Task: estimate the r2SCAN result for GaMnSc2 in P4/mmm.
Answer: total magnetic moment per atom 0.74 μB per atom

Task: estimate the PBEsol result for CoMoGe in Pnma.
Answer: density of states N(E) averaged over approximately E_F ± 0.4 eV 0.931 states/eV per atom

Task: estimate the WC result for Ba3SrFe2O9 in P-3m1.
Answer: total magnetic moment per atom 0.00 μB per atom

Q: What does r2SCAN give for Pt9RuW2 in P4/mmm?
A: The volume per atom is 15.2 Å³/atom.

Task: estimate the PBEsol result for LaOH in R-3m.
Answer: elastic stiffness coefficient c33 139.3 GPa, elastic stiffness coefficient c44 39.70 GPa, ν_VRH 0.283, isotropic aggregate V_P 5.234 km/s, speed of sound (shear waves, polycrystal) 2.877 km/s and Debye temperature from elastic wave velocities 385.1 K

Q: What does r2SCAN give for Ga2AlIn2P4As in Cm (uniaxial strain ∥ [100]: -1.2%)?
A: The volume per atom is 22.6 Å³/atom.

Task: estimate the PBEsol result for LuCuSn2 in P4/nmm.
Answer: calculated electronic band gap 0.00 eV

Task: estimate the SevenNet-l3i5 (machine-learned potential) result for CdLaCa in I4mm (remark: doubtful: it relaxed to a cell whose proportions differ from the given one's by over 8%).
Answer: bulk elastic modulus 31 GPa

Task: estimate the LDA result for C14H8Fe2N6O4S4 in P-1 (at 2 GPa) (remark: doubtful).
Answer: harmonic average of the effective mass of holes over crystal directions 3.944 m0

Task: estimate the HSE06 result for W2ZrSeS5 in Cm.
Answer: calculated electronic band gap 0.00 eV

Task: estimate the PBEsol result for Sr2AlNbO6 in C2/m.
Answer: mass density 5.551 g/cm³, mean NN distance 2.062 angstrom, a-axis lattice constant 9.507 angstrom, b 5.489 angstrom, length of lattice vector c 5.494 angstrom and interaxial angle β in the conventional cell 125.3 degrees

Task: estimate the vdW-DF2 result for C28H30O2S2 in P-1.
Answer: calculated minimum direct band gap 0.816 eV

Q: What does BEEF-vdW give for Bi2SbS4 in Imma (uniaxial strain ∥ [100]: +2%)?
A: The density of states N(E) averaged over approximately E_F ± 0.4 eV is 0.354 states/eV per atom.

Q: What does r2SCAN give for TiGeSe4O12 in P-1?
A: The volume per atom is 15.1 Å³/atom.

In experiments on PbO2 (Pbcn), a = 4.948, b = 5.951, c = 5.497 Å (diffraction, on the paper's own axes). In experiments on PbO2 (α, columbite, Pbcn) at ambient pressure, the density is 9.8 g/cm³ (X-ray density).
Q: What does r2SCAN give for alpha-PbO2 in Pbcn (at 8 GPa)?
A: The a-axis lattice constant is 5.073 angstrom, the b is 5.704 angstrom, the length of lattice vector c is 5.345 angstrom, the mass density is 10.27 g/cm³, the mean NN distance is 2.101 angstrom and the shortest O–neighbor distance in the first coordination shell is 2.101 angstrom.

Q: What does r2SCAN give for Zn2PdAgTi8 in I4/mmm (under uniaxial strain of +1% in the [001] direction, other dimensions fixed)?
A: The mean NN distance is 2.786 angstrom, the shortest Ag–neighbor distance in the first coordination shell is 2.840 angstrom and the longest Ag–X distance (X = first-shell neighbor) is 2.993 angstrom.

Q: What does r2SCAN give for AlZnFe2 in I4/mmm (non-spin-polarized)?
A: The calculated electronic band gap is 0.00 eV.

Task: estimate the rVV10 result for C14H8N2 in P21 (1.5 GPa) (remark: doubtful: this method may have relaxed the cell to another structure than the given one).
Answer: lowest ω_opt(Γ) (< 0 if imaginary) 35.43 1/cm

Task: estimate the HSEsol result for Ir3Fe2 in C2/m (up-up-down spin configuration).
Answer: total magnetic moment per atom 0.50 μB per atom

Measurements on ZnSiN2 (Pna21) find a refractive index of 2.179 (film, at 676.4 nm, in the basal plane, TE min guided mode, assumed to be n_x).
Q: What does PBEsol give for ZnSiN2 in R3m (remark: doubtful)?
A: The direction-averaged optical dielectric constant is 6.145 and the long-wavelength index of refraction (isotropic average) is 2.479.

Task: estimate the r2SCAN result for Ga2Al2InN3As2 in Cm.
Answer: density of states N(E) averaged over approximately E_F ± 0.2 eV 0.036 states/eV per atom

Q: What does r2SCAN-L give for Ti4Mn3Fe in P4/mmm (+3% biaxial strain in the (100) plane)?
A: The density of states N(E) averaged over approximately E_F ± 0.2 eV is 1.053 states/eV per atom.

Q: What does N12 give for Zr2Ti4TaMoGe4 in I4mm?
A: The E_f is -0.68 eV per atom.

Task: estimate the r2SCAN+rVV10 result for La3Se4 in R-3m.
Answer: elastic stiffness coefficient c33 37.39 GPa and elastic stiffness coefficient c44 7.06 GPa